Formula  Symmetry  System  lab value  Theory  V/N [A^3/atom]
Al5C3N  P63mc  -0.5% uniaxial strain along [11-20]  unstrained Al5C3N (P63mc): volume = 11.22 Å³/atom (diffraction)  DFT (r2SCAN)  11
Hf-Cr-In compound Hf2CrIn  P4/mmm  +0.8% strain applied along the [100] axis  -  OFR2  19